Simulation summary

formula & symmetry & method & volume [Å³/atom] & observed \\
\hline
HfTaV4 & #216 & DFT-PBE & 15.7 & - \\
M'-LuTaO4 & - & DFT-r2SCAN & 11.9 & volume = 11.92 Å³/atom (diffraction) \\
CsMnHfSbTe2 & #63 & r²SCAN+rVV10 & 32.6 & - \\
PbI2 & #190 & DFT-PBE & 42.2 & PbI2 (R-3m): volume = 41.84 Å³/atom (diffraction) \\
Tl2U2O7 & #12 & DFT-r2SCAN & 18.2 & - \\
Lu3CuSiS7 & #146 & r²SCANh & 22.4 & - \\
Ac2HfSe4S & #55 & r²SCAN+rVV10 & 26.4 & - \\
rinneite (K3NaFeCl6) & - & r²SCAN+U+rVV10 & 25.4 & volume = 25.66 Å³/atom (84 K, diffraction) \\
CaNbO2N & #24 & r²SCAN+rVV10 & 12.3 & - \\
NaAgO2 & Cmcm & r²SCAN+rVV10 & 13.9 & - \\
Re2O7 & #12 & r²SCAN+rVV10 & 13.2 & Re2O7 (P212121): volume = 14.38 Å³/atom (diffraction) \\
CsAg3Tl2P2 & #166 & r²SCAN+rVV10 & 25.7 & - \\
Y6Ni2In & #71 & DFT-r2SCAN & 25.7 & - \\
Sr2Ni3O8 & #12 & r²SCAN+rVV10 & 11.9 & - \\
LiVH2 & #123 & DFT-r2SCAN & 9.2 & - \\
Pb2PtI6 & #14 & r²SCAN+rVV10 & 38.9 & - \\
KAlTe2 & #140 & r²SCAN+rVV10 & 31.7 & - \\
Li2Fe5F12 & #12 & DFT-PBE & 11.8 & - \\
LiMnCrF6 & #102 & r²SCAN+U & 11.5 & - \\
SrZnBr4 & I41/amd & r²SCAN+rVV10 & 33.4 & - \\
CeCuSn & #186 & DFT-r2SCAN & 24.3 & CeCuSn (P63/mmc): volume = 23.84 Å³/atom (diffraction) \\
ScMgSi & #62 & DFT-PBE & 19.1 & - \\
Si3H8O(OH)2 & #1 & r²SCAN+D4 & 11.3 & - \\
NdTeI & #59 & DFT-PBE & 47.4 & - \\